CuGe₂MnSc in I4̄m2, no. 119, at the lattice parameters of YCuMnGe₂ by GGA-PBEsol → magnetic moment 0.6 μB per atom
copper(III) fluoride (CuF₃) in C2/m, no. 12, -0.8% (001) biaxial strain by rVV10 → magnetic moment 0.5 μB per atom
FeGaMnNi in F4̄3m, no. 216, pressure: 2.5 GPa by WC → magnetic moment 1.0 μB per atom [expt.: FeGaMnNi (F-43m) at ambient pressure: saturation moment per atom = 0.8625 μB (5 K, SQUID magnetometry)]
1T-CCl₂Gd₂ by HISS → magnetic moment 2.8 μB per atom
Co2GaBiO6 in R3 by r2SCAN meta-GGA (remark: not the ground state) → magnetic moment 0.4 μB per atom
AlCoF₆ in R3̄, no. 148 by DFT-LDA → magnetic moment 0.5 μB per atom
Co₃CuTi₄ in Pmmm, no. 47, applied [100]–[010] shear of +1.5% by GGA-PBEsol → magnetic moment 0.1 μB per atom
I₆TiV in P3̄1m, no. 162, at the lattice parameters of ZrVI₆ by r²SCAN+D3(BJ) → magnetic moment 0.4 μB per atom
C₂N₂NiS₂ in P1̄, no. 2 by MS1 → magnetic moment 0.0 μB per atom
inverse perovskite Ce₃InN by PBEsol+SOC → magnetic moment 0.4 μB per atom
Ge₄IrMn₂RuY₂ in C222, no. 21 by GGA-PBEsol → magnetic moment 0.6 μB per atom
MnPt₅ in P2/m, no. 10 by r2SCAN meta-GGA → magnetic moment 0.9 μB per atom
Co6CuRuAl4 in I4mm by PBEsol+SOC → magnetic moment 0.6 μB per atom
Pd7Fe in Fm-3m by r²SCAN+rVV10 → magnetic moment 0.8 μB per atom
MnFe2ZnN in P4/mmm, +2% biaxial strain in the (110) plane, other dimensions held by r²SCAN+rVV10 → magnetic moment 1.6 μB per atom
Ta2MoVS8 in Pmm2 by r²SCAN+D3(BJ) → magnetic moment 0.2 μB per atom
K₃La₂S₆Tb in C2/m, no. 12 by GGA-PBEsol → magnetic moment 0.5 μB per atom
Bi₃Mn₆SSe₂ in C2/m, no. 12 by r2SCAN meta-GGA (remark: not the ground state) → magnetic moment 2.2 μB per atom
Cr₃Fe₃Ir₂N₂ in Fmmm, no. 69 by r²SCAN+rVV10 (remark: doubtful: the run may have ended in a false, metastable or unconverged electronic or spin state) → magnetic moment 1.7 μB per atom
IrMn₃Sc₂ in R3̄m, no. 166 by mBEEF (remark: doubtful) → magnetic moment 0.7 μB per atom
MgMn₂O₃ in Immm, no. 71 by vdW-DF-cx (remark: not the ground state) → magnetic moment 1.6 μB per atom
L12 CrNi₃ by v2-sregTM → magnetic moment 0.6 μB per atom
EuIr₂Ti₂ in I4/mmm, no. 139, at the lattice parameters of CaTi₂Ir₂ by HSE12s → magnetic moment 1.5 μB per atom
Al₄C₂MnTi₃Y₂ in Fmmm, no. 69 by GGA-PBEsol (remark: not the ground state) → magnetic moment 0.1 μB per atom
AuCuSc₁₀ in I4/mmm, no. 139 by PBEsol+SOC → magnetic moment 0.2 μB per atom
AlB2-type manganese diboride, +1.5% axial strain in the [11̄00] direction by HSE06 hybrid DFT → magnetic moment 0.0 μB per atom [expt.: unstrained MnB2 (AlB2 type, P6/mmm): saturation moment per atom = 0.0633 μB]
CrIr₃ in Pm3̄m, no. 221, (110) plane strained biaxially by +1.5%, remaining dimensions unchanged by LAK → magnetic moment 0.3 μB per atom
Ni6Au3Zn2Cu in C2/m by r2SCAN meta-GGA → magnetic moment 0.2 μB per atom
Cr3Al in Pm-3n, on the lattice of Cr3Si by r2SCAN meta-GGA → magnetic moment 0.0 μB per atom
Mn₃Ni₆PdPt₂ in C2/m, no. 12 by r2SCAN meta-GGA → magnetic moment 1.4 μB per atom
1T-manganese diselenide by PBEsol+SOC → magnetic moment 1.0 μB per atom [expt.: MnSe2 (P-3m1): saturation moment per atom = 1.3 μB (monolayer, film, approximate, MBE-grown on GaSe-seeded GaAs)]
Mn2NiSi in P4/mmm by optB86b-vdW → magnetic moment 0.9 μB per atom